Calculated properties

compound	symmetry	experiment	theory	mean atomic volume [A^3/atom]
Hf2Ag	I4/mmm	-	hybrid DFT (HSE06)	20.8
monoclinic Sn2Zn2As3Sb	C2, monoclinic	-	hybrid DFT (HSE06)	26.9
MgHgTe2	P-4m2	-	DFT (LDA)	32.7
CrVO4-type indium phosphate	-	volume = 11.75 Å³/atom (diffraction)	DFT-PBEsol	12.2
tetragonal BeTe (beryllium telluride)	P4/nmm, tetragonal	-	PBEsol+D3	22.3
orthorhombic K2GeAs2	Ibam, orthorhombic	volume = 30.58 Å³/atom (diffraction)	hybrid DFT (HSE06)	31.2
tetragonal Al4Co6NbTa	I4/mmm, tetragonal	-	DFT (r2SCAN)	12.1
orthorhombic In4NSb2As	Pmm2, orthorhombic	-	DFT (r2SCAN)	27.7